First-principles data

Calculations on ThOs2P2 (C2/c) with HSE06 hybrid DFT yield a calculated bandgap of 0.00 eV.
Calculations on Pb21V7O27(PO4)7Te (R3) with HSE06 hybrid DFT yield a calculated bandgap of 3.32 eV.
With r²SCANh, we obtain for monoclinic Ag15Ge2P15N32 (P2, monoclinic) a calculated bandgap of 2.70 eV.
With GW (G0W0 from r²SCAN), we obtain for BeAl2SiN4 (Pmn21) a calculated bandgap of 7.24 eV.
Calculations on LiSrLa3ZnSb2O12 (R3) with HSE06 hybrid DFT yield a calculated bandgap of 5.10 eV.
Calculations on tetragonal MgCs2GeTe2Se2 (P-42_1m, tetragonal) with HSE06+D3 yield a calculated bandgap of 2.08 eV.
With HSE06 hybrid DFT, we obtain for NaBaHO (F-43m) a calculated bandgap of 3.60 eV.
With HSE06 hybrid DFT, we obtain for monoclinic Zr2N2Te (C2/c, monoclinic) a calculated bandgap of 1.23 eV.
Calculations on BaPdS2 (Cmcm) with G0W0 with spin-orbit coupling yield a calculated bandgap of 1.07 eV.
Calculations on CrNbO4 (Pbcn) with r²SCANh yield a calculated bandgap of 2.98 eV. When CrNbO4 (alloy, P42/mnm) is measured, the band gap is 2.39 eV (UV-vis diffuse reflectance).
Calculations on monoclinic Sn4Al7Mg4Na15O30 (C2, monoclinic) with DD-r²SCANH with spin-orbit coupling yield a calculated bandgap of 7.41 eV.
With GW (G0W0 from r²SCAN), we obtain for pyrochlore Hf2Y2O7 (Fd-3m, cubic) a calculated bandgap of 5.40 eV.